First-principles data

Cs₃AcI₆ in R-3 by DFT (PBE) -> volume 65.3 Å³/atom
CuPN₂ in R-3m by DFT (r2SCAN) -> calculated band gap 0.76 eV
Rb₂LiCrF₆ in Fm-3m by r2SCAN+U (remark: the magnetic order is undecided) -> largest atomic moment 2.42 μB, magnetisation 0.26 T, lead of parallel spins over the best other order 0.0 meV per magnetic atom
Li₂CrSe₂Br in R-3m by r2SCAN+rVV10 -> calculated least direct gap 1.63 eV
epsilon-FeO(OH) by r2SCAN+U fit to orders -> magnon bandwidth by the fit to orders 77 meV, Curie-Weiss temperature by the fit to orders -863 K, magnon speed by the fit to orders 28.3 km/s, mean-field Néel temperature by the fit to orders 717 K; vs experiment: FeO(OH) (β, I4/m): Curie-Weiss temperature = -640 K
K₂HgBr₄ in Fd-3m by r2SCAN+rVV10 -> density 3.90 g/cm³, cohesive energy 2.53 eV/atom
DyAgS₂ in R-3m by vdW-DF3-opt2 -> energy of formation -1.37 eV/atom
YScO3 in Pnma by DFT (PBE) -> volume 12.5 Å³/atom
Pt₂CuZn in P4/mmm by DFT (r2SCAN) -> energy of formation -0.41 eV/atom
Ba₂GdNbO₆ in I4/m by DFT (PBE) -> largest atomic moment 6.78 μB, magnetisation 0.52 T, lead of parallel spins over the best other order 0.0 meV per magnetic atom
In₂Te₂Se in Imm2 by DD-RSH-CAM with spin-orbit coupling -> calculated band gap 1.61 eV
LiOH·3H₂O in P1 by r2SCAN+D4 -> density 1.58 g/cm³, energy above competing phases 43 meV/atom
Ti₃Cu in Pm-3m by DFT (PBE) -> net moment 0.00 μB/atom
UAsTe in I4/mmm by DFT (r2SCAN) -> energy of formation -1.02 eV/atom
NaMnF4 in P21/c by hybrid DFT (HSE06) -> volume 13.2 Å³/atom; vs experiment: volume = 12.78 Å³/atom (diffraction)
Mn₃Ru in Fm-3m by DFT (r2SCAN) -> net moment 1.05 μB/atom
Ba₂LaTaO₆ in C2/m by DFT (PBE) -> energy of formation -3.09 eV/atom
Mg₂FeRuO₆ in R3 by r2SCAN+U -> volume 10.4 Å³/atom
TiKrCl₃ in P6₃/mmc by DFT (r2SCAN) -> volume 31.6 Å³/atom
Cs₅GdS₄ in P4₂mc by DFT (PBE) -> largest atomic moment 6.89 μB, magnetisation 0.18 T, lead of parallel spins over the best other order 0.0 meV per magnetic atom
NaTiSb in P4/nmm by DFT (r2SCAN) -> density 4.28 g/cm³, energy above competing phases 54 meV/atom, cohesive energy 3.30 eV/atom, states at Fermi level 0.34 per eV per atom
TiH in P-42m by DFT (PBEsol) -> volume 9.5 Å³/atom
MnPdF5 in C2/c by r2SCAN+U -> net moment 0.00 μB/atom
BaRu2P2 in I4/mmm by DFT (PBE) -> energy of formation -0.96 eV/atom